Q: What does HSE06 hybrid DFT give for NiO2Cl (P-1, No. 2)?
A: The largest absolute integrated magnetization in any Ni atomic sphere is 1.55 μ_B, the largest absolute integrated magnetization in any O atomic sphere is 0.27 μ_B and the largest absolute integrated magnetization in any Cl atomic sphere is 0.12 μ_B.

Task: estimate the HSE06 hybrid DFT result for Fr3VCl6·4H2O (Immm).
Answer: largest absolute integrated magnetization in any V atomic sphere 1.55 μ_B

Q: What does HSE06 hybrid DFT give for Ca2Ni3RuAs4 (P-4m2)?
A: The largest absolute integrated magnetization in any Ni atomic sphere is 0.61 μ_B and the largest absolute integrated magnetization in any Ru atomic sphere is 0.26 μ_B.

Task: estimate the HSE06 hybrid DFT result for InMn2K3Cl9 (P-3m1, No. 164).
Answer: largest absolute integrated magnetization in any Mn atomic sphere 4.39 μ_B and largest absolute integrated magnetization in any In atomic sphere 0.28 μ_B

Task: estimate the HSE06 hybrid DFT result for CaBaN4 (C2, No. 5).
Answer: largest absolute integrated magnetization in any N atomic sphere 0.29 μ_B

Task: estimate the HSE06 hybrid DFT result for CrGdTeO6 (P-31c, No. 163).
Answer: largest absolute integrated magnetization in any Gd atomic sphere 6.89 μ_B and largest absolute integrated magnetization in any Cr atomic sphere 2.45 μ_B

Task: estimate the HSE06 hybrid DFT result for Fe3Ge2O8 (P21/c, No. 14).
Answer: largest absolute integrated magnetization in any Fe atomic sphere 4.03 μ_B and largest absolute integrated magnetization in any O atomic sphere 0.11 μ_B

Task: estimate the HSE06 hybrid DFT result for V4Ti2C3S3 (C2/c, No. 15).
Answer: largest absolute integrated magnetization in any V atomic sphere 1.25 μ_B

Q: What does HSE06 hybrid DFT give for IrPdLaO6 (P-31c, No. 163)?
A: The largest absolute integrated magnetization in any Ir atomic sphere is 0.89 μ_B and the largest absolute integrated magnetization in any O atomic sphere is 0.11 μ_B.

Q: What does HSE06 hybrid DFT give for VMn2O4 (Cm, No. 8)?
A: The largest absolute integrated magnetization in any Mn atomic sphere is 4.16 μ_B, the largest absolute integrated magnetization in any V atomic sphere is 1.48 μ_B and the largest absolute integrated magnetization in any O atomic sphere is 0.20 μ_B.

Q: What does HSE06 hybrid DFT give for Rb4HgF7 (C2/m)?
A: The largest absolute integrated magnetization in any Hg atomic sphere is 0.34 μ_B and the largest absolute integrated magnetization in any F atomic sphere is 0.17 μ_B.

Q: What does HSE06 hybrid DFT give for NbGaMnO6 (P42nm, No. 102)?
A: The largest absolute integrated magnetization in any Mn atomic sphere is 2.63 μ_B.

Task: estimate the HSE06 hybrid DFT result for Ni2Ca3Si4O14 (C2/c, No. 15).
Answer: largest absolute integrated magnetization in any Ni atomic sphere 0.94 μ_B

Q: What does HSE06 hybrid DFT give for CeCmZr2O7 (Imma, No. 74)?
A: The maximum magnitude of the sphere-integrated Cm moment is 6.40 μ_B and the largest absolute integrated magnetization in any Ce atomic sphere is 0.93 μ_B.

Task: estimate the HSE06 hybrid DFT result for MnTiO3 (manganese(II) titanate) (P-1, No. 2).
Answer: largest absolute integrated magnetization in any Mn atomic sphere 4.12 μ_B
Measurements on MnTiO3 (trigonal, R-3) find an ordered moment of 4.55 μB (for Mn, 4.2 K).

Task: estimate the HSE06 hybrid DFT result for CoLaP2 (P4/nmm, No. 129).
Answer: largest absolute integrated magnetization in any Co atomic sphere 0.77 μ_B

Task: estimate the HSE06 hybrid DFT result for Mn2Na3O6 (C2, No. 5).
Answer: largest absolute integrated magnetization in any Mn atomic sphere 2.63 μ_B and largest absolute integrated magnetization in any O atomic sphere 0.28 μ_B

Q: What does HSE06 hybrid DFT give for Tl2InMoF6 (Pmmn)?
A: The largest absolute integrated magnetization in any Mo atomic sphere is 1.71 μ_B.

Q: What does HSE06 hybrid DFT give for VO5Se (C2/c, No. 15)?
A: The largest absolute integrated magnetization in any V atomic sphere is 0.80 μ_B.

Task: estimate the HSE06 hybrid DFT result for Zr2FeNaF11 (C2/m, No. 12).
Answer: largest absolute integrated magnetization in any Fe atomic sphere 3.48 μ_B

Task: estimate the HSE06 hybrid DFT result for La2ZnIrO6 (R-3).
Answer: largest absolute integrated magnetization in any Ir atomic sphere 0.51 μ_B
Measurements on La2ZnIrO6 (monoclinic double perovskite, P21/c) find an ordered moment of 0.87 μB (for Ir, 1.8 K, neutron powder diffraction).

Task: estimate the HSE06 hybrid DFT result for MnMg5O6 (C2/m, No. 12).
Answer: largest absolute integrated magnetization in any Mn atomic sphere 4.23 μ_B

Task: estimate the HSE06 hybrid DFT result for VOBrCl (C2, No. 5).
Answer: largest absolute integrated magnetization in any V atomic sphere 0.74 μ_B and largest absolute integrated magnetization in any O atomic sphere 0.12 μ_B

Q: What does HSE06 hybrid DFT give for NiSr2AsO6 (Fm-3m, No. 225)?
A: The largest absolute integrated magnetization in any Ni atomic sphere is 1.83 μ_B and the largest absolute integrated magnetization in any O atomic sphere is 0.25 μ_B.

Q: What does HSE06 hybrid DFT give for FeTl2F6 (P-1, No. 2)?
A: The largest absolute integrated magnetization in any Fe atomic sphere is 4.08 μ_B and the largest absolute integrated magnetization in any Tl atomic sphere is 0.16 μ_B.

Task: estimate the HSE06 hybrid DFT result for Ag6RaF12 (R-3m, No. 166).
Answer: largest absolute integrated magnetization in any Ag atomic sphere 0.52 μ_B and largest absolute integrated magnetization in any F atomic sphere 0.13 μ_B

Q: What does HSE06 hybrid DFT give for Li3VSiO7C (P21/m, No. 11)?
A: The largest absolute integrated magnetization in any V atomic sphere is 1.53 μ_B.

Task: estimate the HSE06 hybrid DFT result for Ag2NaTeCl8 (P2/m, No. 10).
Answer: largest absolute integrated magnetization in any Ag atomic sphere 0.21 μ_B and largest absolute integrated magnetization in any Cl atomic sphere 0.17 μ_B

Task: estimate the HSE06 hybrid DFT result for Cr3SbP6O24 (P1, No. 1).
Answer: largest absolute integrated magnetization in any Cr atomic sphere 1.71 μ_B

Task: estimate the HSE06 hybrid DFT result for AgCa2TeO6 (P1, No. 1).
Answer: largest absolute integrated magnetization in any Ag atomic sphere 0.50 μ_B and largest absolute integrated magnetization in any O atomic sphere 0.13 μ_B

Task: estimate the HSE06 hybrid DFT result for BaNa2Rb2F7 (C2/m, No. 12).
Answer: largest absolute integrated magnetization in any F atomic sphere 0.60 μ_B

Q: What does HSE06 hybrid DFT give for MnWO3 (R-3)?
A: The largest absolute integrated magnetization in any Mn atomic sphere is 4.11 μ_B and the largest absolute integrated magnetization in any W atomic sphere is 0.89 μ_B.